First-principles data

With r2SCAN, we obtain for the (110) surface of Ca3Ag2Zn in P4/mmm (10.2 Å film) a mean distance to the nearest neighbour of 3.041 Å, a distance between the film's outermost nuclei of 8.022 Å and a shortest distance between two atoms of 3.017 Å.
Calculations on Al1 C3 In2 N3 Si3 in P31m with HSE06 yield a calculated band gap of 3.38 eV.
Calculations on Ag1 Pd1 Sr2(010) surface in P2_1/m (d_slab = 4.6 Å) with r2SCAN (remark: doubtful) yield a density of states within about 0.2 eV of the Fermi level of 0.623 states/eV per atom.
With BEEF-vdW, we obtain for Ni1 Pt3 in Pmmm a density of states within about 0.4 eV of the Fermi level of 1.478 states/eV per atom, a spin polarisation near the Fermi level of -24.24 % and a largest spin moment on one atom of 0.697 μB.
With PBEsol, we obtain for Ge2 Y1 Zn2(001) surface in Cmcm (d_slab = 4.0 Å) a mean distance to the nearest neighbour of 2.515 Å, a distance between the film's outermost nuclei of 3.458 Å and a shortest distance between two atoms of 2.410 Å.
With PET-MAD-S 1.6+D3(BJ) (machine-learned potential), we obtain for AlGaBi2V4O16 in P1 a transverse speed of sound in a polycrystal of 2.700 km/s and an elastic Debye temperature of 399.8 K.
Calculations on the Rh_{Ir} defect in Ca2 In1 Ir1 N1 in P4/mmm (substitution level 1/6) with r2SCAN yield a substitution energy of 0.11 eV.
With MACE-MPA-0 (machine-learned potential), we obtain for Ti5MnRh4 in P4/mmm a volume of 14.6 Å³ per atom.
With PBEsol, we obtain for a (100) film of RuIn3 (about 7 Å thick) a lattice constant a of 5.272 Å, a lattice constant b of 8.462 Å, a mean distance to the nearest neighbour of 2.653 Å and a height between the outermost atoms of 6.452 Å.
Calculations on Mg3 Sr4(101) surface in I4/mmm (d_slab = 8.1 Å) with vdW-DF3-opt2 yield a density of states within about 0.2 eV of the Fermi level of 1.042 states/eV per atom.
Calculations on the Ge_{Sb} defect in ordered AlP0.5Sb0.5 in I-42d (substitution level 1/10) with PET-OMat-S (machine-learned potential) yield a substitution energy of 0.69 eV.
Calculations on Bi1 O6 Pb2 Ru1(001) surface in P2_1/c (d_slab = 8.3 Å) with r2SCAN (remark: not the ground state) yield a magnetic moment of 0.30 μB per atom.
Calculations on the Cd_{Hg} defect in Ag1 Cu1 Ge1 Hg1 Te4 in I-4 (substitution level 1/5) with r2SCAN yield a substitution energy of -0.63 eV.
Calculations on Ga1 Ir2 La1 Ti1(100) surface in I-4m2 (d_slab = 8.1 Å) with r2SCAN yield a density of states within about 0.2 eV of the Fermi level of 0.862 states/eV per atom.
With r2SCAN, we obtain for Fe13 Ge2 Sn1 in P4/mmm a volume of 12.4 Å³ per atom.
With PET-OMat-S (machine-learned potential), we obtain for antifluorite Mg2Si(311) surface (d_slab = 5.7 Å) a surface energy of 1.12 J/m².
With r2SCAN+rVV10, we obtain for a neutral O interstitial in Sc6MnAs2 in P-62m (27-atom cell) a density of states within about 0.4 eV of the Fermi level of 0.710 states/eV per atom.
With HSE06, we obtain for the Ag_{Pd} defect (4-fold site) in Al2 La1 Pd2 in P4/nmm (substitution level 1/16) a density of states within about 0.4 eV of the Fermi level of 0.596 states/eV per atom.
Calculations on Al1 Bi1 O3(001) surface in Pcca (d_slab = 9.8 Å) with PBEsol yield an electron affinity of 3.92 eV.
Calculations on cubic perovskite BaFeO3 with r2SCAN yield a lattice constant a of 3.939 Å. When it is measured, a = 3.97 Å (cubic perovskite, powder).
With LDA, we obtain for Co4 Cu2 Ni1 Pd1 in P4/mmm a density of states within about 0.4 eV of the Fermi level of 1.217 states/eV per atom, a spin polarisation near the Fermi level of -64.66 % and a largest spin moment on one atom of 1.634 μB.
With HSE06, we obtain for the N_{Se} defect in Ba2 O2 Se1 Te1 Zn2 in P3m1 (substitution level 1/4) a calculated widest gap near the Fermi level of 2.596 eV and a calculated gap between filled and empty levels of 0.000 eV.
With r2SCAN, we obtain for Co1 Ni5 in P4/mmm a magnetic moment of 0.89 μB per atom.
Calculations on the O_{F} defect (site 3 of 3) in F8 Ge2 Sn1 in C2/m (substitution level 1/24) with r2SCAN+rVV10 yield a net spin moment of the cell of 1 μB.